With DFT-LDA, we obtain for an O atom occupying a F lattice site (O_F) (site 2 of 6) in a sheet of Bi2F12Zn (dopant: O, 2.78%) (remark: doubtful: differences from other cells or methods may come from unequal k-meshes, smearings or other settings) a maximum local spin moment of 0.536 μB. Calculations on double perovskite La2NiO6Pt with TASK yield a maximum local spin moment of 1.623 μB. With r2SCAN meta-GGA, we obtain for the (100) facet of CdO3V in Pnma, No. 62 (7.1 Å thick film) a maximum local spin moment of 0.780 μB. Calculations on the (10-10) facet of Co4MoNb in P-3m1, No. 164 (4.0 Å thick film) with HSE06 hybrid DFT (remark: doubtful) yield a maximum local spin moment of 2.021 μB. With HSE06 hybrid DFT, we obtain for the (11-20) facet of Br6CrCs2Li in P-3m1, No. 164 (11.2 Å thick film) a maximum local spin moment of 2.949 μB. Calculations on S substituting for Br in a sheet of LaBrI2 (1 in 8) with SCAN+rVV10 (remark: doubtful: differences from other cells or methods may come from unequal k-meshes, smearings or other settings) yield a maximum local spin moment of 0.475 μB. With HSE06 hybrid DFT, we obtain for Ba3Fe2O9Zn in P-3m1, No. 164 a maximum local spin moment of 3.144 μB. Calculations on the (11-20) surface of SrCoAsO6 in P312 (9.7 Å film) with PBEsol+U yield a maximum local spin moment of 1.338 μB. With DFT (PBEsol), we obtain for Au2Ho in I4/mmm, No. 139 a maximum local spin moment of 3.659 μB. Experiment gives it an ordered moment of 6.4 μB (for Ho, neutron powder diffraction). Calculations on a Pb atom occupying a Sb lattice site (Pb_Sb) (7-fold site) in Ba5Sb4 in P21/c, No. 14 (1 of 16 replaced) with r²SCAN+rVV10 (remark: doubtful: differences from other cells or methods may come from unequal k-meshes, smearings or other settings) yield a maximum local spin moment of 0.414 μB. Calculations on the (11-20) facet of BaFeIO6 in P312, No. 149 (5.2 Å thick film) with r2SCAN meta-GGA (remark: not the ground state) yield a maximum local spin moment of 2.081 μB. Calculations on the (11-20) facet of F6IrK in R-3m, No. 166 (15.2 Å thick film) with DFT-LDA yield a maximum local spin moment of 1.187 μB. Calculations on the (100) surface of NdY3S6 in P21/m (10.3 Å film) with HSE06 hybrid DFT yield a maximum local spin moment of 2.847 μB. Calculations on a (010) film of Ca2VO4 (about 14 Å thick (on the ordered crystal's own axes)) with r2SCAN meta-GGA yield a maximum local spin moment of 1.017 μB. Calculations on an isolated sheet of CrSiTe3 in R-3, No. 148 (2-layer-thick film) with rev-vdW-DF2 yield a maximum local spin moment of 3.024 μB. Calculations on O5VW in P1, No. 1 with HSE12 yield a maximum local spin moment of 1.034 μB. With BLYP, we obtain for a (110) film of Mg2Sc2MnS6 (about 10 Å thick (on the ordered crystal's own axes), with Te for the outermost S) a maximum local spin moment of 4.349 μB. Calculations on a neutral Se vacancy in MnNiSe2O8 in P-3m1 (36-atom cell) with DFT (PBEsol) (remark: not the ground state; doubtful: the result may have an error that comes from the set-up or the analysis) yield a maximum local spin moment of 3.090 μB. Calculations on Ba2MnO5SSr in I4mm, No. 107 with r2SCAN meta-GGA yield a maximum local spin moment of 2.130 μB. Calculations on Co2MgO8V2 in C2/m, No. 12 with r²SCAN+rVV10 yield a maximum local spin moment of 2.604 μB. With r2SCAN meta-GGA, we obtain for the (11-20) surface of CoAg3Al3 in R3m (5.7 Å film) a maximum local spin moment of 1.865 μB. Calculations on the (110) facet of Co4Sc5Sn in P4/mmm, No. 123 (8.7 Å thick film) with r2SCAN meta-GGA (remark: doubtful) yield a maximum local spin moment of 1.497 μB. Calculations on Mo2S8TaV in P-6m2, No. 187 with HSE06+D3(BJ) yield a maximum local spin moment of 1.235 μB. With DFT (PBEsol), we obtain for Cs3I5Mn in I4/mcm, No. 140 a maximum local spin moment of 4.309 μB. With optPBE-vdW, we obtain for Sc2Ag6As4O15N in Cm a maximum local spin moment of 0.522 μB. With r2SCAN meta-GGA, we obtain for the (110) surface of MnPd4Al5 in P4/mmm (4.3 Å film) a maximum local spin moment of 4.062 μB. Calculations on Cl6CrNaRb2 in Fm-3m, No. 225 with DFT (PBEsol) yield a maximum local spin moment of 2.808 μB. Calculations on N substituting for O (next to 2 Sc and 1 Ta) in Sc2TaNbO8 in Immm (12.5% N) with r2SCAN meta-GGA (remark: doubtful) yield a maximum local spin moment of 0.553 μB. With rev-vdW-DF2, we obtain for CoCrS2Br2 in P21/m a maximum local spin moment of 2.828 μB. With TASK, we obtain for the (11-20) facet of F6NiPd in R-3, No. 148 (12.3 Å thick film) a maximum local spin moment of 1.780 μB. Calculations on orthorhombic CuGeO3 in Pmma, No. 51 with HSE12 (remark: not the ground state) yield a maximum local spin moment of 0.802 μB. Calculations on CrI6LiRb2 in P-3m1, No. 164 with DFT-LDA yield a maximum local spin moment of 2.830 μB, a reciprocal of the direction-averaged inverse hole effective mass of 0.702 mₑ, a c11 of 38.77 GPa, a c12 of 14.05 GPa, a c13 of 4.55 GPa and a c33 of 22.67 GPa.